Calculated properties

[DFT-PBEsol] zinc-blende ZnS, ε_[110] = +2%, uniaxial: bulk modulus = 77 GPa; vs experiment: unstrained ZnS (sphalerite, F-43m): bulk modulus = 76.9 GPa
[WC] Ti3MoAl2N2 (P3m1): density of states within about 0.2 eV of the Fermi level = 0.430 states/eV per atom
[DFT-PBEsol] ZnSe (zinc(II) selenide), under biaxial strain of -1.6% in the (001) plane: longitudinal speed of sound in a polycrystal = 4.450 km/s, transverse speed of sound in a polycrystal = 2.290 km/s, elastic Debye temperature = 272.4 K; vs experiment: unstrained ZnSe (F-43m): longitudinal speed of sound = 4.37 km/s, transverse speed of sound = 2.46 km/s, Debye temperature = 273 K (from elastic constants, from measured elastic constants)
[DFT-PBEsol] TaNbP2 (Pc): volume = 15.5 Å³ per atom
[DFT (LDA)] Ca3NSb (Pm-3m): calculated smallest direct gap = 0.224 eV
[MS2] Nowotny–Juza LiMgAs: calculated band gap = 1.65 eV
[DFT-PBE] rhombohedral bismuth, at 4 gigapascals (remark: doubtful): density of states within about 0.2 eV of the Fermi level = 0.062 states/eV per atom
[DFT (r2SCAN)] LaRu2Ge2 (I4/mmm): resistivity times mean free path, ρλ (along c) = 10.42 10⁻¹⁶ Ω m²
[rSCAN] Sr4Te3O (Pm-3m): calculated band gap = 1.67 eV
[DFT-PBEsol] perovskite potassium magnesium hydride, -2.25% strain along [111], no Poisson relaxation: hole mass (harmonic mean over directions) = 0.642 m_e, uniaxial stress, positive in tension = -2.174 GPa
[PET-OMAD-S (machine-learned potential)] CsRb3F4 (Pm-3m): shear modulus (Hill average) = 13.50 GPa, Young's modulus (Hill average) = 34.67 GPa, highest zone-centre vibration of the computed cell = 185.6 cm⁻¹, energy of mixing from CsF and RbF in the Fm-3m structure = 10.33 meV/atom, Poisson's ratio (Hill average) = 0.284, longitudinal speed of sound in a polycrystal = 3.285 km/s
[GW (G0W0 from PBEsol)] BeTe (F-43m), -0.5% uniaxial strain along [111]: calculated smallest direct gap = 4.531 eV; vs experiment: unstrained BeTe (zinc blende, F-43m): smallest direct gap = 4.1 eV (300 K, optical reflection)
[AM05] rock-salt potassium fluoride, at 5 gigapascals: volume = 17.1 Å³ per atom; vs experiment: KF (Fm-3m) at ambient pressure: volume = 19.11 Å³/atom (diffraction)
[GW (G0W0 from PBE)] ScAlN2 (P-4m2): calculated smallest direct gap = 4.203 eV
[DFT-PBEsol] antiperovskite Lu3InN (Pm-3m): lattice constant a = 4.625 Å, density = 10.98 g/cm³, mean distance to the nearest neighbour = 2.504 Å; vs experiment: a = 4.672 Å (cubic)
[PET-OMat-S (machine-learned potential)] rhombohedral gallium trifluoride: volume = 12.5 Å³ per atom; vs experiment: volume = 11.77 Å³/atom (293 K, diffraction)
[DFT-PBE] PtCuAl2 (P3m1) (remark: doubtful): mean Fermi velocity = 6.895 10⁵ m/s
[PET-OMat-S (machine-learned potential)] zinc-blende CdS (F-43m): mean lattice thermal conductivity at 300 K = 17.52 W/(m K), mean lattice thermal conductivity at 300 K with a single isotope of each element = 18.42 W/(m K); vs experiment: CdS (P63mc): thermal conductivity = 0.2 W/(cm K) (300 K)
[SevenNet-l3i5 (machine-learned potential)] NaTaAs2 (R-3m): bulk modulus = 43 GPa
[DFT (LDA)] GaInP2 (P-4m2): electron effective mass = 0.07 electron masses; vs experiment: GaInP2 (alloy, F-43m): electron mass = 0.092 m_e (film, optically detected cyclotron resonance)
[DFT-PBEsol] RuTi (Pm-3m), on the lattice of RuAl: elastic Debye temperature = 542.4 K
[DFT-PBEsol] NaTaN2 (R-3m): bulk modulus = 144 GPa
[BLYP] NbV (Pm-3m): volume = 16.5 Å³ per atom
[HSE06@PBE] AlBN2 (P-4m2), under biaxial strain of +3% in the (001) plane: calculated smallest direct gap = 4.208 eV